DFT results

AgLa2Sc (space group P4mm) / PET-OMat-S (machine-learned potential) / C44: 27.21 GPa / ν_H: 0.264 / longitudinal sound velocity v_l (polycrystalline): 3.067 km/s / aggregate shear-wave velocity V_S: 1.738 km/s / Θ_D (elastic): 188.3 K
Pb3SnSeTe3 (space group P4/mmm), +1% biaxial strain in the (001) plane / SCAN / strain energy per atom: 2.617 meV per atom / avg. in-plane stress (+ = tension): 1.215 GPa
mazorite (Ba3O8P2), shear strain of +6.75% between the [1-100] and [11-20] directions / AM05 / computed minimum direct energy gap: 5.363 eV
KLi2RbSe2 (space group P4mm), biaxial ε_∥ = +3%, (110) plane / r2SCAN+D3(BJ) (remark: without LO-TO splitting) / maximum zone-center phonon frequency (no LO-TO splitting): 362 cm^-1
CdLi2S4Sn (space group I-42m) / hybrid DFT (HSE06) / computed bandgap energy: 2.98 eV; vs experimental value: CdLi2S4Sn (Pmn21): band gap 3.26 eV (powder, diffuse reflectance)
ScZn3GaS6 (space group R3m) / hybrid DFT (HSE06) / computed minimum direct energy gap: 0.680 eV / directional harmonic mean hole mass ⟨1/m_h*⟩⁻¹: 0.503 m0
beta-magnesium pyrovanadate, biaxial ε_∥ = -1%, (010) plane / DD-r2SCANH / computed bandgap energy: 5.46 eV
Ag3Sb (space group Pmmn) / DFT (PBEsol) (remark: without LO-TO splitting) / maximum zone-center phonon frequency (no LO-TO splitting): 147 cm^-1
AlCdGaSe3Te (space group P1) / DFT (PBEsol) / electron effective mass m*: 0.15 m0
chalcopyrite zinc tin nitride, biaxial ε_∥ = -0.5%, (001) plane / DFT (PBEsol) / strain energy per atom: 0.348 meV per atom / avg. in-plane stress (+ = tension): -0.837 GPa
Li2PtS2 (space group Cmc21) / DFT (PBEsol) / bulk modulus K: 49 GPa
HfNi2Si2 (space group I4/mmm) / DFT (r2SCAN) (remark: without LO-TO splitting) / maximum zone-center phonon frequency (no LO-TO splitting): 514 cm^-1